WPO5 in C2/c; DFT-PBEsol; atomic volume: 13.0 Å3/atom [experimental value: WPO5 (Pna21): volume 13.67 Å³/atom (diffraction)]
CdMn2GeO6 in R3, No. 146; DFT-PBEsol; atomic volume: 10.6 Å3/atom
Hf3NiN in Cmcm; DFT-PBEsol; atomic volume: 15.2 Å3/atom
CdHgSSe in Ima2, No. 46; DFT-PBEsol; atomic volume: 26.9 Å3/atom